Simulation summary

DFT (LDA) run on InGaPSb (P3m1) finished: average volume per atom = 26 Å³ per atom
MACE-MPA-0 (machine-learned potential) run on orthorhombic GeSiO4 (Cmmm, #65), +3% uniaxial strain along [100] finished: average volume per atom = 9 Å³ per atom
DFT-PBEsol run on LiCoO2 (P4/mmm) finished: total magnetic moment per atom = 0.5 μB/atom
DFT-PBE run on monoclinic GaAl3NSb3 (Cm, #8) finished: D(E) averaged from about 0.2 eV below to about 0.2 eV above E_F = 0.154 states/eV per atom
PET-OMAD-S+D3(BJ) (machine-learned potential) run on WMoSe4 (P-6m2), +0.75% biaxial strain in the (0001) plane (remark: without LO-TO splitting) finished: maximum zone-center phonon frequency (no LO-TO splitting) = 355 cm-1
DFT-r2SCAN run on orthorhombic Hf4CN3 (Cmmm, #65), +3% biaxial strain in the (100) plane finished: lattice parameter along the a axis = 6.325 Å, b lattice parameter = 9.358 Å, lattice parameter c = 3.306 Å, ρ = 13.04 g/cm3, ⟨d_NN⟩ = 2.285 Å, minimum distance from Hf to its nearest neighbors = 2.276 Å
DFT-PBEsol run on Nb4O5S5 (P-1) finished: calculated energy gap = 0.0 eV
PBE0 run on cubic cesium bromide (CsBr) (F-43m, #216) finished: calculated energy gap = 5.8 eV [experiment: CsBr (Pm-3m): band gap = 7.3 eV]